We ran r2SCAN+U+rVV10 on monoclinic Cl13Co2Cs3W2 (space group Cm) and found that its formation enthalpy is -1.46 eV/atom. We ran r2SCAN+U on monoclinic AgCrF6Na (space group C2/c) and found that its formation enthalpy is -2.48 eV/atom. When cubic F6IrK2Li (space group Fm-3m) is calculated with r²SCAN, the formation enthalpy is -2.57 eV/atom. We ran r2SCAN+rVV10 on tetragonal CeF8Hg2 (space group I-42m) and found that its formation enthalpy is -2.69 eV/atom. When alpha-germanium telluride is calculated with HSEsol, the formation enthalpy is -0.06 eV/atom. Experimentally, GeTe (R3m) has a formation enthalpy of -49.6 kJ/mol (at 298 K). When hexagonal Ba2O6ReZr (space group P-6m2) is calculated with r²SCAN, the formation enthalpy is -2.89 eV/atom. When MnPtBe4 (space group F-43m) is calculated with r²SCAN, the formation enthalpy is -0.51 eV/atom. We ran r2SCANh on Ra2ZrTiO6 (space group R3m) and found that its formation enthalpy is -3.42 eV/atom. When orthorhombic AlC2LiN4 (space group Pmma) is calculated with r²SCAN, the formation enthalpy is -0.58 eV/atom. When monoclinic AuBr6K2Mn (space group P2_1/c) is calculated with r2SCAN+U, the formation enthalpy is -1.21 eV/atom. We ran r²SCAN on monoclinic zirconium oxide phosphate (space group C2/m) and found that its formation enthalpy is -3.09 eV/atom. When spinel CrGeLiO4 (space group Imma) is calculated with r2SCAN+U, the formation enthalpy is -2.24 eV/atom.